At the r²SCAN level, WC-type zirconium monotelluride shows a modulus of elasticity in shear of 58 GPa and a modulus of elasticity of 147 GPa. At the r²SCAN+rVV10 level, TlNb₁₂Te₁₆ in Cm shows a modulus of elasticity in shear of 41 GPa and a modulus of elasticity of 102 GPa. At the r²SCAN+U level, Mg₃₀MnNbO₃₂ in P4/mmm shows a modulus of elasticity in shear of 126 GPa and a modulus of elasticity of 301 GPa. At the r²SCAN level, NiIr₂ in Immm shows a modulus of elasticity in shear of 170 GPa and a modulus of elasticity of 435 GPa. At the r²SCAN level, LiGaGe in P63mc shows a modulus of elasticity in shear of 47 GPa and a modulus of elasticity of 113 GPa. At the r²SCAN level, Co₆InGa₅ in P3̄m1 shows a modulus of elasticity in shear of 80 GPa and a modulus of elasticity of 207 GPa. According to r²SCAN, LaFeTeO6 in P-31c has a modulus of elasticity in shear of 55 GPa and a modulus of elasticity of 146 GPa. According to r²SCAN, Ti6CN2 in P42/mnm has a modulus of elasticity in shear of 131 GPa and a modulus of elasticity of 324 GPa. At the r²SCAN level, Th₂CN in P4/mmm shows a modulus of elasticity in shear of 88 GPa and a modulus of elasticity of 224 GPa. At the r²SCAN level, Cu₂BeSiS₄ in I4̄2m shows a modulus of elasticity in shear of 45 GPa and a modulus of elasticity of 117 GPa. At the r²SCAN level, Hf₂Fe₃Al in R3̄m shows a modulus of elasticity in shear of 92 GPa and a modulus of elasticity of 225 GPa. According to r²SCAN, Sc3ReO in Cmcm has a modulus of elasticity in shear of 58 GPa and a modulus of elasticity of 152 GPa. According to r²SCAN, La4GeAsTe2 in R-3m has a modulus of elasticity in shear of 34 GPa and a modulus of elasticity of 87 GPa. At the r²SCAN level, La3Zn4Ge4 in Immm shows a modulus of elasticity in shear of 54 GPa and a modulus of elasticity of 133 GPa. At the r²SCAN level, Al₄SiO₈ in C2/m shows a modulus of elasticity in shear of 119 GPa and a modulus of elasticity of 300 GPa. According to r²SCAN+rVV10, La₃AgSnS₇ in P6₃ has a modulus of elasticity in shear of 32 GPa and a modulus of elasticity of 82 GPa. At the r²SCAN level, cubic barium zirconium oxide shows a modulus of elasticity in shear of 101 GPa and a modulus of elasticity of 250 GPa. Experiment gives it a shear modulus of 103 GPa (cubic perovskite) and a Young's modulus of 240.5 GPa (polycrystal, 96% dense, 298 K). According to r²SCAN, Fe₁₃Ir₃ in Pm3̄m has a modulus of elasticity in shear of 88 GPa and a modulus of elasticity of 233 GPa. According to r²SCAN+rVV10, WC-type ZrSe in P6̄m2 has a modulus of elasticity in shear of 80 GPa and a modulus of elasticity of 199 GPa. At the PBEsol level, ThAsSe in P4/nmm shows a modulus of elasticity in shear of 47 GPa and a modulus of elasticity of 122 GPa. According to r²SCAN+rVV10, TaMo2O6 in P42/mnm has a modulus of elasticity in shear of 91 GPa and a modulus of elasticity of 242 GPa. According to r²SCAN+rVV10, SrCaCd in P4/nmm has a modulus of elasticity in shear of 14 GPa and a modulus of elasticity of 34 GPa. At the r²SCAN+U level, copper metagermanate (CuGeO₃) in P2₁/c shows a modulus of elasticity in shear of 74 GPa and a modulus of elasticity of 194 GPa. At the r²SCAN+U level, MgFeTi(PO₄)₃ in R3c shows a modulus of elasticity in shear of 65 GPa and a modulus of elasticity of 168 GPa.